First-principles data

compound; symmetry; case; method; remark; average volume per atom [Å³ per atom]; lab value
tetragonal Ga2Al2B3Sb7; I-4m2, No. 119; -; PBEsol; -; 23.8; -
rhombohedral LiMgP; R-3m, No. 166; -; PET-OMAD-S+D3(BJ) (machine-learned potential); -; 17.1; -
CaZrGeO5; C2/c; -1.6% biaxial strain in the (001) plane; r2SCAN+SOC; -; 13.1; -
hexagonal HfV2B6; P6/mmm, No. 191; -; HSE12; -; 8.4; -
monoclinic ZrTaVSi6; P2, No. 3; -; BLYP; -; 15.6; -
tetragonal LaAg4; I4/mmm, No. 139; -; PBEsol; -; 21.0; -
cubic W3Hg; Pm-3n, No. 223; -; SevenNet-0 (machine-learned potential); -; 16.8; -
Ga2Al3P5; R3m; -; PET-OMat-S+D3(BJ) (machine-learned potential); -; 20.2; -
HRhS2; Pmn21; +2% biaxial strain in the (010) plane; PET-OMAD-S+D3(BJ) (machine-learned potential); doubtful: it relaxed to a cell whose proportions differ from the given one's by over 8%; 14.6; -
rhombohedral Al5P4Sb; R3m, No. 160; -; PET-MAD-S 1.6 (machine-learned potential); -; 22.1; -
orthorhombic Cu2CdSnSe2Te2; Fmm2, No. 42; -; PET-OMAD-S (machine-learned potential); -; 26.7; -
cubic MgScIrPb; F-43m, No. 216; -; MS0; -; 18.4; -
tetragonal zinc(II) selenide; P42/mnm, No. 136; -; vdW-DF3-opt2; -; 23.7; ZnSe (F-43m): volume 22.55 Å³/atom (diffraction)
Pb4SSe2Te; P2/m; -; GFN1-xTB (tight binding); -; 26.3; -
LiSeO3F; C2/m; -; SevenNet-l3i5+D3(BJ) (machine-learned potential); -; 13.9; -
C49 titanium disilicide; -; -; r2SCAN; -; 14.2; TiSi2 (Fddd): volume 14.14 Å³/atom (diffraction)
alpha-germanium monoselenide; Pnma, No. 62; -1.5% isotropic strain within the (001) plane; vdW-DF-cx; -; 23.3; unstrained GeSe (Pnma): volume 22.91 Å³/atom (diffraction)
rhombohedral InAl5As6; R3, No. 146; -; HSE06; -; 23.7; -
monoclinic MgFe2O3; C2/m, No. 12; -; r2SCAN; not the ground state; 9.7; -
tetragonal ZrTiNi2Ge4; P4mm, No. 99; at p = 20 GPa; r2SCAN; -; 13.6; -
rhombohedral SnPS3; R-3, No. 148; -3% strain applied along the [11-20] axis; LDA; doubtful: the cells may differ in a second way, such as a distortion that only some of them made, so their differences needn't come from the stated change; 22.5; unstrained SnPS3 (P21/c): volume 22.66 Å³/atom (diffraction)
tetragonal SrIr2As2; I4/mmm, No. 139; -; PBEsol; -; 19.6; -
rhombohedral La2ZnAl3; R-3m, No. 166; -; SCAN+rVV10; -; 21.6; -
alpha-ditantalum carbide; P-3m1, No. 164; -; PBEsol; -; 13.6; volume 13.77 Å³/atom (293 K, diffraction)
triclinic Ag2ZnSnS3Se; P1, No. 1; -; PET-MAD-S 1.6 (machine-learned potential); -; 23.8; -
trigonal SrPbSO6; P312, No. 149; -; PBEsol; -; 13.4; -
SbNbO4; Cmc21; -1.6% biaxial strain in the (001) plane; HSE06; -; 13.8; unstrained SbNbO4 (Pna21): volume 13.47 Å³/atom (diffraction)
rhombohedral KLi2As; R3m, No. 160; -; r2SCAN; -; 25.3; -
orthorhombic Hf2PtAu; Cmmm, No. 65; -; r2SCAN; -; 18.8; -
trigonal Cd5ZnSe3Te3; P3m1, No. 156; -; Stillinger-Weber (force field); -; 29.8; -
monoclinic Sr2Zn2In2Cd3Ga; C2, No. 5; -; r2SCAN; -; 24.4; -
cubic NbRh2Cu; Fm-3m, No. 225; -; r2SCAN-L; -; 14.5; -